compound; space group; system; theory; remark; result; measured
tetragonal Fe1 Ir3; I4/mmm; -; r2SCAN meta-GGA; -; "second-order elastic constant C12 247.6 GPa; second-order elastic constant C13 224.3 GPa; second-order elastic constant C33 491.8 GPa; second-order elastic constant C44 211.2 GPa; highest spin moment of any atom 3.222 μ_B; Poisson's ratio (Voigt–Reuss–Hill average) 0.272"; -
manganese aluminum boride MAB phase; -; -; r2SCAN meta-GGA; -; "electronic density of states near the Fermi level (within about 0.2 eV) 0.319 states/eV per atom; spin polarization near the Fermi level 52.75 %; highest spin moment of any atom 0.512 μ_B"; ordered moment = 0.71 μB (for Mn, 1.6 K, neutron powder diffraction)
AuZn3; Pmm2; -; PET-OMAD-S (machine-learned potential); -; lowest zone-centre optic mode frequency (negative when imaginary) 42.47 cm-1; -
triclinic Al1 Ca1 Ga1 Se3 Te1; P1; -; N12; -; ΔEf -0.87 eV/atom; -
hexagonal C2 Cd1 Si1 Ti4; P6̄m2; -; r²SCAN+SOC; -; ΔEf -0.78 eV/atom; -
Hf2RuNiBi2; I-42d; -; mBJ; -; hole effective mass (harmonic mean over directions) 0.335 m_e; -
trigonal Co3 Ga1 Mn5 Nb3; P3m1; -; DFT (PBEsol); -; bulk modulus 256 GPa; -
orthorhombic Ge1 Pd1 Ti1; Pnma; (100)-plane biaxial strain: -1%; r2SCAN meta-GGA; -; "lattice parameter a 6.466 Å; lattice constant b 3.807 Å; unit-cell edge length c 7.479 Å; ρ 8.187 g/cc; mean nearest-neighbor separation 2.510 Å; shortest Ge nearest-neighbour distance 2.439 Å"; Ge1 Pd1 Ti1 (Pnma): a = 6.371, b = 3.857, c = 7.537 Å (X-ray diffraction, on the paper's own axes)
Co4PdFe; Cm; -; HSE06 hybrid DFT; -; "electronic density of states near the Fermi level (within about 0.2 eV) 0.341 states/eV per atom; spin polarization near the Fermi level -40.38 %; highest spin moment of any atom 3.297 μ_B"; -
Sr3Cr2C8; R-3m; -; DFT (PBEsol); doubtful: the average over energy may be far from the value at the Fermi level itself, and can even change the other way; electronic density of states near the Fermi level (within about 0.4 eV) 0.530 states/eV per atom; -
orthorhombic Co1 Rh1; Pnma; lattice parameters set to CoNi values; DFT (PBEsol); -; calculated Eg 0.00 eV; -
monoclinic K2 S4 Sr1 Zn2; C2/m; -; DFT (PBEsol); -; "speed of sound (shear waves, polycrystal) 2.139 km/s; Debye temperature derived from elastic moduli 242.7 K"; -
monoclinic Ge3 Pt4 Si1; Pm; -; MACE-MPA-0 (machine-learned potential); -; bulk modulus 155 GPa; -
rhombohedral Mn3 Mo1 O6; R3̄; -; LDA+SOC; -; "highest spin moment of any atom 4.207 μ_B; maximum absolute site-resolved orbital moment m_orb 0.018 μ_B"; -
cubic Cu3 Mo1 S4; P4̄3m; -; DFT-LDA; -; "electronic density of states near the Fermi level (within about 0.2 eV) 0.944 states/eV per atom; highest spin moment of any atom 0.000 μ_B"; -
tetragonal Fe1 Mn3 Pt4; P4/mmm; lattice parameters set to Mn₃FeCo₄ values; r2SCAN meta-GGA; doubtful; orbital magnetic moment μL of the most magnetic species 0.011 μ_B; -